HSE06 predicts that Rb4Au2AsP [Amm2] has a calculated energy band gap of 1.50 eV. HSE06 predicts that MgTeO4 [P2/c] has a calculated energy band gap of 3.62 eV. HSE06 gives SrCsAsS4 [P21/m] a calculated energy band gap of 3.17 eV. r2SCAN gives GaInTi4C2 [P-6m2] a calculated energy band gap of 0.00 eV. HSE06 gives Rh3RbCs2F12 [R-3m] a calculated energy band gap of 3.24 eV. In experiments on Lu2Si2O7 (C2/m), the optical gap is 7.15 eV (10 K, exciton peak in synchrotron VUV luminescence excitation). HSE06 gives Lu2Si2O7 [P43212] a calculated energy band gap of 7.03 eV. r²SCAN+U gives FrNp2F8 [C2/m] a calculated energy band gap of 0.00 eV. r²SCAN+rVV10 predicts that PaMg2Tl3Te6 [C2/m] has a calculated energy band gap of 0.81 eV. HSE06 predicts that ordered Hg0.5Cd0.5S [Pnma] has a calculated energy band gap of 0.90 eV. HSE06 predicts that LiCe3P4O16 [P1] has a calculated energy band gap of 0.36 eV. r2SCAN gives Au6ZnAl2 [Fmmm] a calculated energy band gap of 0.00 eV. HSE06 gives Ag2ErTbSe4 [Cmm2] (remark: 4f levels left out) a calculated energy band gap of 1.82 eV. r2SCAN gives Ru6Nb5Ge [Immm] a calculated energy band gap of 0.00 eV. r2SCAN predicts that NbHf2ScN4 [P2/m] has a calculated energy band gap of 0.00 eV. HSE06 predicts that ZnNa2Cs2As2 [R-3m] has a calculated energy band gap of 1.32 eV. HSE06 predicts that PmPr2Tl3S6 [C2/m] (remark: 4f levels left out) has a calculated energy band gap of 2.15 eV. HSE06 predicts that CdMgNa2Cl6 [R3] has a calculated energy band gap of 5.18 eV. GW (G₀W₀@r²SCAN) predicts that TiZr3Ba4O12 [P4/mmm] has a calculated energy band gap of 3.57 eV. HSE06 gives K3Co2F7 [C2] a calculated energy band gap of 5.10 eV. HSE06 gives Rh3MnS4 [P-43m] a calculated energy band gap of 0.00 eV. HSE06 gives CoTe2O5 [Pnma] a calculated energy band gap of 3.71 eV. r2SCAN predicts that AlSc2 [I4/mmm] has a calculated energy band gap of 0.00 eV. HSE06 gives AmZrF6 [Cmme] a calculated energy band gap of 2.15 eV. r²SCAN+rVV10 gives TlMgSb [Pnma] a calculated energy band gap of 0.59 eV.